Computed values

Li2Ga (Cmcm), +1.5% biaxial strain in the (010) plane | r²SCAN | unit-cell edge length a: 4.573 angstrom | unit cell dimension c: 4.374 angstrom | calculated density: 2.999 g/cc | maximum first-shell bond length around lithium: 3.252 angstrom; vs measured: Li2Ga (Cmcm): a = 4.562, b = 9.542, c = 4.364 Å (diffraction, on the paper's own axes)
Bi3Te2S (P-3m1) | PBE+D3(BJ) | unit-cell edge length a: 4.316 angstrom | unit cell dimension c: 23.27 angstrom | calculated density: 8.087 g/cc | average nearest-neighbour interatomic distance: 2.992 angstrom; vs measured: a = 4.316, c = 23.43 Å (sulphotsumoite), density 8.13 g/cm³ (sulphotsumoite, calculated from cell, X-ray)
In5PAs2Sb2 (R3m), (0001) biaxial strain, ε = +1% | PBE | unit-cell edge length a: 4.514 angstrom | unit cell dimension c: 54.55 angstrom | calculated density: 5.166 g/cc | average nearest-neighbour interatomic distance: 2.710 angstrom | shortest P–neighbor distance in the first coordination shell: 2.581 angstrom | maximum first-shell bond length around phosphorus: 2.705 angstrom
CsNaPb2Br6 (cesium sodium lead bromide) (P4/mmm), at 1 GPa | PBEsol | unit-cell edge length a: 5.768 angstrom | unit cell dimension c: 11.56 angstrom | calculated density: 4.529 g/cc | average nearest-neighbour interatomic distance: 3.107 angstrom | shortest Cs–neighbor distance in the first coordination shell: 4.079 angstrom | maximum first-shell bond length around cesium: 4.242 angstrom
Sc3In2N5 (scandium indium nitride) (I4/mmm), uniaxial strain ε = +2.25% along [001] | PBE | unit-cell edge length a: 3.225 angstrom | unit cell dimension c: 23.68 angstrom | calculated density: 5.860 g/cc | average nearest-neighbour interatomic distance: 2.264 angstrom | shortest Sc–neighbor distance in the first coordination shell: 2.240 angstrom | maximum first-shell bond length around scandium: 2.388 angstrom
FeB-type titanium monosilicide (Pnma), uniaxial strain ε = +2% along [001] | PBE | unit-cell edge length a: 6.503 angstrom | unit-cell parameter b: 3.635 angstrom | unit cell dimension c: 5.109 angstrom | calculated density: 4.178 g/cc | average nearest-neighbour interatomic distance: 2.498 angstrom | shortest Ti–neighbor distance in the first coordination shell: 2.581 angstrom; vs measured: TiSi (Pnma): a = 6.55, b = 3.64, c = 4.99 Å (published cell of synthetic TiSi, on the paper's own axes); unstrained TiSi (FeB type, Pnma): density 4.34 g/cm³
Pb2MnSb6O18 (R3m) | PBE+U | unit-cell edge length a: 10.51 angstrom | unit cell dimension c: 11.21 angstrom
Sr2TiRuO6 (strontium titanium ruthenium oxide) (I4/m) | PBE | unit-cell edge length a: 5.561 angstrom | unit cell dimension c: 7.907 angstrom | calculated density: 5.708 g/cc | average nearest-neighbour interatomic distance: 2.105 angstrom | shortest O–neighbor distance in the first coordination shell: 1.963 angstrom | maximum first-shell bond length around oxygen: 1.988 angstrom
K5Mn2Tl11 intermetallic (Amm2) | PBE | unit-cell edge length a: 5.745 angstrom | unit-cell parameter b: 17.33 angstrom | unit cell dimension c: 12.71 angstrom
β-TaNO (P2_1/c) | LDA | unit-cell edge length a: 4.929 angstrom | unit-cell parameter b: 5.003 angstrom | unit cell dimension c: 5.151 angstrom | calculated density: 11.20 g/cc | average nearest-neighbour interatomic distance: 2.014 angstrom | angle between the a and c axes of the conventional cell: 99.88 deg; vs measured: a = 4.968, b = 5.037, c = 5.185 Å (powder, on the paper's own axes)
HfSnS4 (hafnium tin sulfide) (Cmmm), at 1.5 GPa | PBE | unit-cell edge length a: 8.500 angstrom | unit-cell parameter b: 8.633 angstrom | unit cell dimension c: 3.748 angstrom | calculated density: 5.137 g/cc | average nearest-neighbour interatomic distance: 2.513 angstrom | shortest Sn–neighbor distance in the first coordination shell: 2.521 angstrom
ZnHgSSe (R3m), -1% biaxial strain in the (0001) plane | PBEsol | unit-cell edge length a: 4.028 angstrom | unit cell dimension c: 20.13 angstrom | calculated density: 6.639 g/cc | average nearest-neighbour interatomic distance: 2.397 angstrom | shortest Hg–neighbor distance in the first coordination shell: 2.530 angstrom | maximum first-shell bond length around mercury: 2.623 angstrom
TiPtS4 (P2/m) | PBE+D3(BJ) | unit-cell edge length a: 5.444 angstrom | unit-cell parameter b: 3.477 angstrom | unit cell dimension c: 5.764 angstrom | calculated density: 5.653 g/cc | average nearest-neighbour interatomic distance: 2.405 angstrom | angle between the a and c axes of the conventional cell: 91.81 deg
Pr2Mn2OsB5 (praseodymium manganese osmium boride) (C2) | PBE | unit-cell edge length a: 10.44 angstrom | unit-cell parameter b: 3.995 angstrom | unit cell dimension c: 7.776 angstrom | angle between the a and c axes of the conventional cell: 123.9 deg
V4N (vanadium nitride) (Pm-3m) | PBEsol | unit-cell edge length a: 3.896 angstrom | calculated density: 6.113 g/cc | average nearest-neighbour interatomic distance: 2.110 angstrom
In3GaP4 (indium gallium phosphide) (P3m1) | PBEsol | unit-cell edge length a: 4.069 angstrom | unit cell dimension c: 13.42 angstrom | calculated density: 4.645 g/cc | average nearest-neighbour interatomic distance: 2.471 angstrom